First-principles data

At the PBEsol+D3 level, Cd3Hg3S4Se2 in P1 (1 + 1 superlattice) shows a reflectance at 589 nm of 26.45 %, a refractive index at 589 nm of 2.954, an extinction coefficient at 589 nm of 0.655, a refractive index at 193 nm of 2.066 and an extinction coefficient at 193 nm of 1.457.
According to SCAN+rVV10, Sr2FeCuO4 in Amm2 (1 + 1 superlattice) has a density of states within about 0.4 eV of the Fermi level of 0.129 states/eV per atom, a spin polarisation near the Fermi level of 0.78 % and a largest spin moment on one atom of 3.320 μB.
At the rVV10 level, a sheet of boron monoselenide shows an electron affinity of 3.14 eV.
According to hybrid DFT (HSE06), Sc4ZrTiO2 in P-6m2 (1 + 1 superlattice) has a theoretical band gap of 0.00 eV.
At the vdW-DF2 level, MnCo in Cmcm (remark: doubtful: it includes the strain energy of another functional's geometry) shows a formation energy of 0.11 eV/atom.
According to DFT (PBEsol), C15 TiCr2 has a bulk modulus of 215 GPa. Experiment gives TiCr2 (C14, P63/mmc) a bulk modulus of 159 GPa.
According to optB86b-vdW, a sheet of cobalt(II) selenide (two layers, parallel, Se over Se) has a work function of 4.54 eV.
At the hybrid DFT (HSE06) level, YNi2SiGe in Pma2 (2 + 2 superlattice) shows a theoretical band gap of 0.00 eV.
At the vdW-DF-cx level, wurtzite gallium nitride shows a volume of 11.7 Å³/atom. In the lab, it shows a volume of 11.52 Å³/atom (diffraction).
At the hybrid DFT (HSE06) level, wurtzite aluminum nitride shows an elastic constant C44 of 123.2 GPa, a Poisson's ratio (Hill average) of 0.244, a Vickers hardness (empirical estimate) of 19.95 GPa, a longitudinal speed of sound in a polycrystal of 10.90 km/s, a transverse speed of sound in a polycrystal of 6.344 km/s and an elastic Debye temperature of 961.0 K. In the lab, it shows a C44 of 118 GPa (hexagonal, single crystal, 298 K), a Poisson's ratio of 0.25 (ceramic, 298 K), a Knoop hardness of 12 GPa (295 K), a longitudinal speed of sound of 10127 m/s (wurtzite), a transverse speed of sound of 6.27 km/s (typical polycrystalline ceramic, density 3.23 g/cm3) and a Debye temperature of 970 K (300 K).
At the hybrid DFT (HSE06) level, Cd3MgS4 in R3m shows a volume of 24.8 Å³/atom.
At the PET-MAD-S 1.6 (machine-learned potential) level, In4TeS in Cm (1 + 1 superlattice) shows an elastic Debye temperature of 174.9 K.
According to MS0, SiGeO4 in P2221 (2 + 2 superlattice) has a hole mass (harmonic mean over directions) of 3.113 m_e.
At the DFT (LDA) level, K2ScInO4 in P-3m1 (1 + 1 superlattice) shows a formation energy of -2.51 eV/atom.
According to vdW-DF3-opt1, NbVCr4 in F-43m (1 + 1 superlattice) has a density of states within about 0.4 eV of the Fermi level of 1.205 states/eV per atom.
At the HSE03 level, BaSrEuBi2 in P2/m (1 + 1 superlattice) shows a net magnetic moment of 1.40 μB/atom.
According to DFT (PBEsol), In3P2As in I-4m2 (remark: doubtful: the gap is so narrow that the bands may be inverted) has a mean electron effective mass of 0.02 m_e.
At the MACE-MPA-0 (machine-learned potential) level, Ti2CuAl3 in P-6m2 shows a bulk modulus of 119 GPa.
At the TM level, ZrTiNi2Pd2 in Cmmm (1 + 1 superlattice) shows a density of states within about 0.4 eV of the Fermi level of 0.779 states/eV per atom.
According to DFT (PBEsol), rutile GeO2 in P42/mnm has a volume of 9.4 Å³/atom. When it is measured, the volume is 9.21 Å³/atom (diffraction).
According to DFT (PBEsol), Sc4Mn2Fe2Si3Ge in Pm (4 + 4 superlattice) has a net magnetic moment of 0.40 μB/atom.
According to DFT (r2SCAN), Mg2LaSmCu4 in P-6m2 (1 + 1 superlattice) has a density of states within about 0.4 eV of the Fermi level of 0.960 states/eV per atom, a spin polarisation near the Fermi level of 41.76 % and a largest spin moment on one atom of 5.329 μB.
At the PET-OMat-S (machine-learned potential) level, CrWB8 in P2/m (1 + 1 superlattice) shows a bulk modulus of 266 GPa.
According to DFT (r2SCAN), La2TeSO2 in C2/m (4 + 4 superlattice) has a volume of 21.6 Å³/atom.
According to PET-OMAD-S (machine-learned potential), strontium oxide in P63/mmc has a bulk modulus of 87 GPa. When SrO (Fm-3m) is measured, the bulk modulus is 88 GPa (ultrasonics).
At the DFT (r2SCAN) level, a sheet of Ga2TeSe (remark: doubtful) shows an electron affinity of 3.61 eV.
At the SOGGA level, ZnWN2 in P63mc shows a volume of 10.4 Å³/atom.
At the PBEsol+D3 level, Ge2InGaBi2Se2 in P3m1 (2 + 2 superlattice) (remark: doubtful: it includes the strain energy of another functional's geometry) shows a formation energy of -0.15 eV/atom.
According to rSCAN, Nb4P2BN in P-3m1 (1 + 1 superlattice) has a density of states within about 0.4 eV of the Fermi level of 0.383 states/eV per atom.
At the DFT (r2SCAN) level, TiTaMo4 in F-43m shows a volume of 16.9 Å³/atom.
According to DFT (PBEsol), GdTi2Ir2 in I4/mmm has a density of states within about 0.4 eV of the Fermi level of 1.015 states/eV per atom, a spin polarisation near the Fermi level of -13.68 %, a highest zone-centre vibration of the computed cell of 301.0 cm⁻¹ and a largest spin moment on one atom of 7.083 μB.
According to DFT (r2SCAN), AgCuCdSnSe2S2 in P-4 (2 + 2 superlattice) has a density of 5.302 g/cm³, a mean distance to the nearest neighbour of 2.435 Å, a lattice constant a of 5.723 Å, a lattice constant c of 11.94 Å, a mean distance from Se to its 4 nearest neighbours of 2.572 Å and a mean distance from S to its 4 nearest neighbours of 2.468 Å.